Calculated properties

Task: estimate the DFT (PBEsol) result for Ti2NbV2Fe (C2/m, monoclinic).
Answer: lowest optical phonon at the zone centre (negative if imaginary) 127.0 cm⁻¹

Q: What does DFT (PBEsol) give for GaBNSb (Pmc21, orthorhombic)?
A: The lowest optical phonon at the zone centre (negative if imaginary) is -103.4 cm⁻¹.

Q: What does r²SCAN+D3(BJ) give for rock-salt quicklime (+1.6% uniaxial strain parallel to [110])?
A: The lowest optical phonon at the zone centre (negative if imaginary) is 277.4 cm⁻¹, the mean electronic relative permittivity is 3.526 and the long-wavelength refractive index (mean over directions) is 1.878.
In the lab, unstrained CaO (Fm-3m) shows an electronic permittivity of 3.4 (from n squared). In the lab, unstrained CaO (lime, rock-salt, Fm-3m) shows a refractive index of 1.833 (at 656 nm).

Task: estimate the hybrid DFT (HSE06) result for manganese mononitride (P-62m, hexagonal) (remark: doubtful; without LO-TO splitting).
Answer: top optical phonon 588 cm-1

Q: What does PET-OMat-S (machine-learned potential) give for Ti3Sn (Pm-3m, cubic) (-0.8% (001) biaxial strain) (remark: without LO-TO splitting)?
A: The top optical phonon is 243 cm-1.

Q: What does DFT (PBEsol) give for niobium oxide arsenate (P4/n, tetragonal)?
A: The lowest optical phonon at the zone centre (negative if imaginary) is 91.60 cm⁻¹.

Q: What does HSE06+D3(BJ) give for 1T-hafnium diselenide (P-3m1, trigonal)?
A: The calculated smallest direct gap is 2.241 eV.
In experiments on it, the smallest direct gap is 2.02 eV (1T, reflectivity).

Q: What does optB88-vdW give for MgIrP (P-6m2, hexagonal)?
A: The lowest optical phonon at the zone centre (negative if imaginary) is 160.6 cm⁻¹.

Q: What does r²SCAN+D3(BJ) give for H2SO4 (C2/c) (at 6 GPa)?
A: The lattice constant a is 7.944 Å, the lattice constant b is 4.132 Å, the density is 2.697 g/cm³, the mean distance to the nearest neighbour is 1.186 Å, the shortest distance from O to its first shell of neighbours is 1.005 Å and the longest distance from O to its first shell of neighbours is 1.427 Å.
As measured, H2SO4 (C2/c) has a = 8.181, b = 4.696, c = 8.563 Å (113 K, diffraction, on the paper's own axes).

Q: What does DFT (PBEsol) give for PdNiGeSi (Pmc21, orthorhombic)?
A: The elastic Debye temperature is 401.0 K.

Q: What does B1WC give for beryllium peroxide (Pa-3, cubic) (+2% (001) biaxial strain)?
A: The calculated smallest direct gap is 6.208 eV.

Q: What does MVS give for LiBa2CuBi2 (P-6m2)?
A: The mean electron mass is 0.33 m_e.

Q: What does DFT (PBEsol) give for InAl2P2As (I-4m2)?
A: The transverse speed of sound in a polycrystal is 3.231 km/s and the elastic Debye temperature is 377.9 K.

Task: estimate the r²SCAN+SOC result for NbWSi2C4 (P3m1, trigonal).
Answer: energy of formation 0.05 eV/atom

Task: estimate the PET-OMat-S (machine-learned potential) result for Ti4Ga3Si5 (Cm, monoclinic).
Answer: energy of formation -0.48 eV/atom

Task: estimate the GLLB-SC result for SrAl4S7 (C2/c, monoclinic) (-2% uniaxial strain parallel to [010]).
Answer: calculated smallest direct gap 5.194 eV

Q: What does hybrid DFT (HSE06) give for Si5C3Ge2 (I-4m2, tetragonal) (remark: without LO-TO splitting)?
A: The top optical phonon is 748 cm-1.

Task: estimate the DFT (PBEsol) result for Cs2MoCl4Br2 (I4/mmm, tetragonal).
Answer: lowest optical phonon at the zone centre (negative if imaginary) 39.75 cm⁻¹

Task: estimate the DFT (PBEsol) result for Cs2AgScCl6 (Fm-3m, cubic).
Answer: volume 27.5 Å³/atom

Task: estimate the RPA@r²SCAN result for V2MoP3 (R32, rhombohedral).
Answer: energy of mixing from MoP and VP in the P-6m2 structure -7.362 meV/atom

Task: estimate the HLE17 result for Cs2TaOF5 (I4mm, tetragonal).
Answer: calculated smallest direct gap 5.098 eV

Q: What does BEEF-vdW give for Ga3AlPAs3 (Pmm2)?
A: The energy of formation is -0.41 eV/atom.

Task: estimate the WC result for LaTa2Ge2 (I4/mmm).
Answer: density of states within about 0.2 eV of the Fermi level 0.339 states/eV per atom

Q: What does DFT (PBEsol) give for Cs2PtCl2Br2 (Pmm2) (-1% biaxial strain in the (001) plane)?
A: The energy relative to the unstrained cell is 0.560 meV/atom and the mean in-plane stress, positive in tension is -0.239 GPa.

Task: estimate the rVV10 result for GaSnSe (C2/m).
Answer: density 4.979 g/cm³, mean distance to the nearest neighbour 2.635 Å and mean distance from Sn to its 4 nearest neighbours 2.752 Å

Q: What does DFT (r2SCAN) give for wurtzite BeO (P63mc) (-1.5% uniaxial strain along [0001])?
A: The lowest optical phonon at the zone centre (negative if imaginary) is 343.1 cm⁻¹, the mean lattice thermal conductivity at 300 K is 371.4 W/(m K), the lattice thermal conductivity across the c axis at 300 K is 367.5 W/(m K), the lattice thermal conductivity along the c axis at 300 K is 379.2 W/(m K) and the mean lattice thermal conductivity at 300 K with a single isotope of each element is 379.9 W/(m K).
Experimentally, unstrained BeO (P63mc) has a thermal conductivity of 270 W/(m K) (ceramic, 323 K, 99.5% BeO). Experimentally, unstrained BeO (bromellite, P63mc) has a thermal conductivity of 370 W/(m K) (in the basal plane). Experimentally, unstrained BeO (wurtzite, P63mc) has a thermal conductivity of 250 W/(m K) (ceramic).

Q: What does optB88-vdW+U give for Ba2SrMn2O8 (R-3m) (+1.5% biaxial strain in the (0001) plane)?
A: The net moment is 0.31 μB/atom.

Q: What does DFT (r2SCAN) give for ordered In0.5Al0.5P0.5Sb0.5 (Pmm2, orthorhombic) (0.5 GPa)?
A: The lowest optical phonon at the zone centre (negative if imaginary) is 68.88 cm⁻¹, the mean lattice thermal conductivity at 300 K is 23.19 W/(m K) and the mean lattice thermal conductivity at 300 K with a single isotope of each element is 23.43 W/(m K).

Task: estimate the DFT (LDA) result for NbZn2Al3 (P4/mmm, tetragonal) (remark: doubtful: it includes the strain energy of another functional's geometry).
Answer: energy of formation -0.07 eV/atom

Task: estimate the optB88-vdW result for KTlZn2F6 (Fm-3m, cubic).
Answer: transverse speed of sound in a polycrystal 2.516 km/s and elastic Debye temperature 346.0 K

Q: What does EAM (force field) give for MgAg2Al2 (C2/m, monoclinic) (remark: doubtful: it relaxed to a cell whose proportions differ from the given one's by over 8%)?
A: The lowest optical phonon at the zone centre (negative if imaginary) is 24.27 cm⁻¹.

Task: estimate the DFT (PBEsol) result for InAl2P2Sb (P3m1) (+2.4% biaxial strain in the (0001) plane).
Answer: density of states within about 0.2 eV of the Fermi level 0.103 states/eV per atom, energy relative to the unstrained cell 9.304 meV/atom and mean in-plane stress, positive in tension 2.581 GPa